Simulation summary

Q: What does HSEsol give for zero-dimensional perovskite Cs4PbBr6 (R-3c)?
A: The E_form is -1.72 eV per atom.

Task: estimate the hybrid DFT (HSE06) result for fluorite-type AuGa2.
Answer: elastic constant C33 91.9 GPa, elastic constant C44 26.6 GPa and elastic constant C66 26.6 GPa

Task: estimate the PBE+D3 result for rock salt PbSe.
Answer: E_form -0.56 eV per atom
Measurements on PbSe (Fm-3m) find a formation enthalpy of -102.9 kJ/mol (298 K).

Task: estimate the rVV10 result for MgCr2O4 (Cmcm).
Answer: E_form -2.33 eV per atom
When MgCr2O4 (picrochromite, Fd-3m) is measured, the formation enthalpy is -1783.6 kJ/mol (298.15 K).

Task: estimate the hybrid DFT (HSE06) result for orthorhombic LuFeO3 (Pnma).
Answer: spin moment at the Fe site 3.98 μ_B
Experiment gives LuFeO3 (P63cm) an ordered moment of 2.84 μB (for Fe, 6 K, neutron diffraction).

Task: estimate the vdW-DF-cx result for CsYTe3O8 (R-3).
Answer: E_form -1.78 eV per atom

Task: estimate the G₀W₀@r2SCAN, plus r2SCAN's shift by spin-orbit coupling result for RbPSe6 (Pca21) (r2SCAN+rVV10 optimized structure).
Answer: calculated E_g^dir 2.93 eV

Q: What does G₀W₀@r2SCAN give for FeSi-type OsSi (at the r2SCAN geometry)?
A: The calculated VBM–CBM gap is 0.79 eV.
Measurements on it find a band gap of 0.34 eV (direct).

Task: estimate the LAK result for CoP3 (Im-3).
Answer: E_form -0.33 eV per atom
Experiment gives it a formation enthalpy of -65 kcal/mol (298 K).

Task: estimate the B3LYP result for lacunar spinel GaV4S8 (F-43m).
Answer: spin moment at the V site 1.70 μ_B
Measurements on GaV4S8 (rhombohedral lacunar spinel, R3m) find an ordered moment of 0.22 μB (for V, 1.5 K, powder neutron diffraction).

Q: What does BLYP give for rock salt CaS (Fm-3m)?
A: The a-axis length is 5.784 Å.
Measurements on it find a = 5.69 Å (cubic).

Q: What does BLYP give for zinc blende GaP (F-43m)?
A: The static dielectric constant is 13.9.
Experimentally, it has a static permittivity of 11.1 (cubic).

Q: What does hybrid DFT (HSE06) give for double perovskite Ba2MgWO6 (remark: the highest of several)?
A: The Γ-point LO phonon wavenumber is 713 1/cm.

Q: What does HSEsol give for rock salt YSb (Fm-3m)?
A: The E_form is -1.41 eV per atom.
Experimentally, YSb (Fm-3m) has a formation enthalpy of -50 kcal/mol (NaCl type).

Q: What does r2SCAN+D3 give for Ba2CoWO6 (Fm-3m)?
A: The magnetic moment is 0.30 μB per atom.
When it is measured, the saturation moment per atom is 0.21 μB (in a saturating field, 1.6 K, pulsed-field magnetization).

Task: estimate the PBE0 result for Tl2Hg3S4 (C2/c).
Answer: average volume per atom 28.4 Å^3/atom
When it is measured, the volume is 25.07 Å³/atom (293 K, diffraction).

Q: What does hybrid DFT (HSE06) give for rock-salt EuS (Fm-3m)?
A: The calculated E_g^dir is 1.00 eV.

Task: estimate the r2SCAN+U result for spinel LiTi2O4 (remark: the same as without the splitting, since it is a metal in r²SCAN+U).
Answer: highest Γ phonon frequency (with NAC) 637 1/cm

Q: What does PBE+U give for half-Heusler TiCoSb (F-43m)?
A: The magnetic moment is 0.00 μB per atom.

Task: estimate the hybrid DFT (HSE06) result for Heusler Co2FeGe (Fm-3m).
Answer: E_form -0.29 eV per atom
Experimentally, Co2FeGe (Fm-3m) has a formation enthalpy of -46 kJ/mol (give or take 0.022, at 298 K, by direct synthesis calorimetry).

Task: estimate the rVV10 result for LaCuOSe (P4/nmm).
Answer: E_form -2.08 eV per atom

Q: What does r2SCAN0 give for Ba6BiB3S12 (P21/c)?
A: The average volume per atom is 25.9 Å^3/atom.
In experiments on Ba6BiB3S12 (P21/c), the volume is 25.68 Å³/atom (293 K, diffraction).

Task: estimate the HSE06 with spin-orbit coupling result for Na2CdSnS4 (C2) (r2SCAN+rVV10 optimized structure).
Answer: calculated E_g^dir 2.97 eV

Q: What does SCAN give for pyrite-type RuO2?
A: The average volume per atom is 9.5 Å^3/atom.
In the lab, RuO2 (P42/mnm) shows a volume of 10.45 Å³/atom (diffraction).

Task: estimate the r2SCAN+rVV10 result for hexagonal ReB2.
Answer: atomisation energy per atom 7.33 eV per atom

Task: estimate the PBEsol, Reuss's bound at 300 K, on the crystal relaxed again in that result for zincochromite (ZnCr2O4).
Answer: bulk modulus 190 GPa
In experiments on it, the bulk modulus is 183.1 GPa (spinel).

Q: What does RPBE give for corundum-type Ti2O3 (R-3c)?
A: The average volume per atom is 10.8 Å^3/atom.
In experiments on Ti2O3 (R-3c), the volume is 10.44 Å³/atom (diffraction).

Task: estimate the r2SCAN+D4 result for orthorhombic ZnSiN2 (Pna21).
Answer: average volume per atom 10.2 Å^3/atom

Task: estimate the BLYP result for NiAs-type PtSn (P63/mmc).
Answer: average volume per atom 22.3 Å^3/atom
Experiment gives it a volume of 19.91 Å³/atom (diffraction).

Q: What does HSEsol give for Sr2CuO2Cl2 (I4/mmm) (remark: in its own antiferromagnetic order)?
A: The magnetic moment is 0.00 μB per atom.

Task: estimate the DFT (r2SCAN) result for HT-LiCoO2.
Answer: a-axis length 2.810 Å
Experiment gives it a = 2.816, c = 14.056 Å (alpha-NaFeO2 type).

Q: What does LAK give for CaIrO3 (Cmcm)?
A: The calculated E_g^dir is 0.77 eV.